Rb3In2Sb3 in Cmcm by r2SCAN+rVV10 → bulk modulus B 20 GPa
BaYCuS3 in Cmcm by DFT-r2SCAN → bulk modulus B 58 GPa
anti-Ruddlesden-Popper Sr4P2O in I4/mmm by DFT-r2SCAN → bulk modulus B 54 GPa
tetragonal SnScLi in P4/nmm by DFT-r2SCAN → bulk modulus B 53 GPa
rhombohedral SnPb4Se5 in R-3m by r2SCAN+rVV10 → bulk modulus B 55 GPa
tetragonal V2CeSrO8 in I-4m2 by r2SCAN+U+rVV10 → bulk modulus B 118 GPa
tetragonal Zn4CdSe5 in I-4m2 by r2SCAN+rVV10 → bulk modulus B 65 GPa
tetragonal Al2CoMn in P4/mmm by DFT-r2SCAN → bulk modulus B 118 GPa
ScMgMo in P4/nmm by DFT-r2SCAN → bulk modulus B 74 GPa
monoclinic Sr2O2F2 in C2/m by DFT-r2SCAN → bulk modulus B 77 GPa
orthorhombic TiGeSi in Cmcm by DFT-r2SCAN → bulk modulus B 125 GPa
hexagonal FeNbGe in P-62m by DFT-r2SCAN → bulk modulus B 173 GPa
K2B4O7 in P-1 by DFT-r2SCAN → bulk modulus B 48 GPa
LiIrSn4 in I4/mcm by DFT-r2SCAN → bulk modulus B 80 GPa
orthorhombic Cu3Ba2O5 in Cmmm by DFT-r2SCAN → bulk modulus B 105 GPa
orthorhombic Li2Cs3Cl5 in Imm2 by r2SCAN+rVV10 → bulk modulus B 22 GPa
double perovskite La2LiSbO6 by DFT-r2SCAN → bulk modulus B 98 GPa
BaB2S4 in Cc by DFT-r2SCAN → bulk modulus B 32 GPa
rhombohedral RhTm3O6 in R-3 by DFT-r2SCAN → bulk modulus B 174 GPa
orthorhombic KO2 in Immm by DFT-r2SCAN → bulk modulus B 28 GPa
monoclinic ScP3O9 in Cc by r2SCAN+rVV10 → bulk modulus B 49 GPa
Fe8Ga in R-3 by DFT-r2SCAN → bulk modulus B 166 GPa
rock-salt LaSb, NSP calculation by DFT-r2SCAN → bulk modulus B 56 GPa [measured: LaSb (Fm-3m): bulk modulus 71.5 GPa (powder, high-pressure X-ray diffraction)]
tetragonal Os3CoGd2Ge4 in P-4m2 by DFT-r2SCAN → bulk modulus B 150 GPa